GaVSe4 (Pnc2, orthorhombic) by r2SCAN meta-GGA (remark: doubtful: the average over energy may be far from the value at the Fermi level itself, and can even change the other way) => density of electronic states g(E) within roughly 0.4 eV on either side of the Fermi level 0.535 states/eV per atom
ZrNbCAs (P-3m1, trigonal), ordered, space group P-3m1, 15% unlike pairs by PET-MAD-S 1.6 (machine-learned potential) => ΔE_f -1.0 eV per atom
3R-molybdenum diselenide, uniaxial [0001] strain of +1% by GFN1-xTB (tight binding) (remark: doubtful: it relaxed to a cell whose proportions differ from the given one's by over 8%) => mean atomic volume 20 Å³/atom
BaCaBi (P4/nmm), on the lattice of BaCaSb by DFT (PBEsol) => density of electronic states g(E) within roughly 0.2 eV on either side of the Fermi level 1.664 states/eV per atom, elastic constant C11 47.82 GPa, elastic constant C12 26.12 GPa, elastic constant C13 23.79 GPa, elastic constant C33 64.29 GPa, elastic constant C44 -3.51 GPa
YHfNO2 (I2_12_12_1, orthorhombic), at 10 GPa by r2SCAN meta-GGA => electron effective mass m* 0.56 m₀
LaYAl2O6 (Imm2, orthorhombic) by r2SCAN+rVV10 => mean atomic volume 10 Å³/atom
YTiZr6 (P-6m2, hexagonal) by r2SCAN meta-GGA => ΔE_f 0.1 eV per atom
V8Ta (I4/mmm), +1.5% biaxial strain in the (001) plane by r2SCAN meta-GGA (remark: doubtful) => strain energy per atom 5.001 meV atom⁻¹
CuZrPO5 (C2/c) by r2SCAN meta-GGA => ΔE_f -2.6 eV per atom
PdPtB (P2/m, monoclinic), under biaxial strain of +2.25% in the (001) plane by BLYP => density of electronic states g(E) within roughly 0.2 eV on either side of the Fermi level 0.292 states/eV per atom
CrRu2Ir6 (C2/m) by r2SCAN+rVV10 => density of electronic states g(E) within roughly 0.2 eV on either side of the Fermi level 0.861 states/eV per atom
Ti6CdSn (Pmm2, orthorhombic) by OFR2 (remark: doubtful: it includes the strain energy of another functional's geometry) => ΔE_f -0.1 eV per atom
CoNi4Ru2Al4 (P3m1, trigonal), +1.5% [11-20]/[1-100] shear strain by r2SCAN meta-GGA => magnetic moment 0.3 μB/atom
C6H2Cl2O4 (P21/c), +2% biaxial strain in the (001) plane by rVV10 => mean atomic volume 12 Å³/atom [observed: unstrained C6H2Cl2O4 (P21/c): volume 12.31 Å³/atom (100 K, diffraction)]
Fe2CrMn (Fm-3m) by SOGGA11 => magnetic moment 1.2 μB/atom
ordered GaTe0.25Se0.75 (Cm, monoclinic), uniaxial [010] strain of +1.6% by rev-vdW-DF2 => electron effective mass m* 0.09 m₀
Ag9Zn (Pmmm, orthorhombic) by r2SCAN meta-GGA (remark: doubtful: the k-mesh, or the interpolation on it, may be too coarse) => unit-cell parameter a 2.892 Å, lattice constant b 4.041 Å, unit cell dimension c 14.52 Å
TiCrP (P-62m, hexagonal) by HSE06 hybrid DFT => density of electronic states g(E) within roughly 0.2 eV on either side of the Fermi level 0.311 states/eV per atom
C18H15IF3NO (P1, triclinic) by rVV10 (remark: doubtful: the cell isn't fully relaxed; without LO-TO splitting) => ω_max(Γ) 3293 cm^-1
C6H2B2Cl2O4 (P-1) by HSE06+D3(BJ) => mean atomic volume 13 Å³/atom [observed: volume 13.04 Å³/atom (100 K, diffraction)]
copper carbodiimide (R-3m, rhombohedral), under uniaxial strain of -4.5% in the [0001] direction, other dimensions fixed by TM => density of electronic states g(E) within roughly 0.2 eV on either side of the Fermi level 0.459 states/eV per atom, average Fermi velocity 4.089 10⁵ m/s, strain energy per atom 26.54 meV atom⁻¹, axial stress under uniaxial loading (tensile positive) -18.95 GPa
CdI2-type hafnium diselenide, under uniaxial strain of +4.5% in the [1-100] direction, other dimensions fixed by HLE17 => electron effective mass m* 0.59 m₀
MgTiRh4Zn2 (P4/mmm, tetragonal) by PET-OMAD-S (machine-learned potential) => lowest zone-centre optic mode frequency (negative when imaginary) 102.6 cm^-1
C13H6Cl2N3O2 (P2_1/c, monoclinic), under biaxial strain of -1.5% in the (001) plane by N12-SX => calculated smallest valence-to-conduction band gap at the same k-point 1.163 eV
In2AsPS6 (Pmmn) by optPBE-vdW => hole effective mass m_h* harmonically averaged over directions 1.013 m₀, total-energy difference E − E(ordered Imm2) -0.646 meV atom⁻¹
PdAuSb2 (P-3m1), at 4 GPa by HSE06 hybrid DFT => calculated energy gap 0.0 eV
4H-tin disulfide, at 4 GPa by r2SCAN+D3(BJ) => median optical transition energy 5.764 eV
AgAu2Sb (Pmmm, orthorhombic) by DFT (PBEsol) => crystallographic density D_x 12.36 g/cc, average nearest-neighbor distance 2.725 Å, unit-cell parameter a 3.679 Å, lattice constant b 4.179 Å, unit cell dimension c 5.451 Å, ⟨d_NN⟩ (Ag site, 6-fold coordination) 2.764 Å
Sr2Ti2As2OF2 (I4/mmm), on the lattice of Sr2Ti2Sb2OF2 by DFT (PBEsol) => density of electronic states g(E) within roughly 0.2 eV on either side of the Fermi level 0.400 states/eV per atom
PdHF6 (C2/m, monoclinic) by SG4 (remark: doubtful: it includes the strain energy of another functional's geometry) => ΔE_f -1.1 eV per atom
Fe3Ir (P4/mmm, tetragonal) by r2SCAN meta-GGA => magnetic moment 2.4 μB/atom
VTaNbN3 (P3m1, trigonal), at 12 GPa by SevenNet-l3i5 (machine-learned potential) (remark: doubtful: it relaxed to a cell whose proportions differ from the given one's by over 8%) => mean atomic volume 10 Å³/atom